Calculations on Zr₆Sn₃N₂ (space group No. 12) with BEEF-vdW (remark: doubtful: it includes the strain energy of another functional's geometry) yield a ΔEf of -0.8 eV atom⁻¹.
With GGA-PBEsol, we obtain for MgZnSSe (space group No. 10) (at p = 9 GPa) a V/N of 16 Å^3/atom.
Calculations on ZrNiGe₄ (space group No. 123) (-2% (001) biaxial strain) with DFT-LDA yield a DOS near EF (about ±0.2 eV) of 0.424 states/eV per atom.
With MACE-MPA-0 (machine-learned potential), we obtain for InGaB2N4 (space group I-42m) a V/N of 9 Å^3/atom.
With GGA-PBEsol, we obtain for MnCo4Al5 (space group P4/mmm) (+1.5% uniaxial strain along [100], other dimensions held) a calculated band gap of 0.0 eV.
Calculations on C₁₀H₄I₂N₄S₄ (space group No. 14) with TM yield an average electron effective mass of 1.34 m_e.
When unstrained NaC9H7O7 (P-1) is measured, the volume is 10.08 Å³/atom (296 K, diffraction). Calculations on NaC₉H₇O₇ (space group No. 2) (ε_[001] = -1.5%, uniaxial) with PET-OMAD-S (machine-learned potential) yield a V/N of 10 Å^3/atom.
Calculations on Cu₂TiSe₂Te (space group No. 44) with GGA-PBEsol yield a V/N of 23 Å^3/atom.
Calculations on Sc₂TiP₃ (space group No. 164) with GGA-PBEsol yield a V/N of 17 Å^3/atom.
Experiment gives unstrained In2Si2O7 (C2/m) a volume of 11.89 Å³/atom (300 K, diffraction). With GGA-PBEsol, we obtain for In₂Si₂O₇ (space group No. 11) (ε_[100] = +0.75%, uniaxial) a V/N of 12 Å^3/atom.
Experimentally, CaSc2O4 (Pnma) has a volume of 12.20 Å³/atom (diffraction). With HSE, we obtain for CaSc₂O₄ (space group No. 227) a V/N of 13 Å^3/atom.
With r²SCAN, we obtain for Pt₃Ir₂Co₅ (space group No. 156) a DOS near EF (about ±0.2 eV) of 0.940 states/eV per atom, a spin polarization near EF of -34.86 % and a largest local spin magnetic moment μ_spin of 2.053 Bohr magnetons.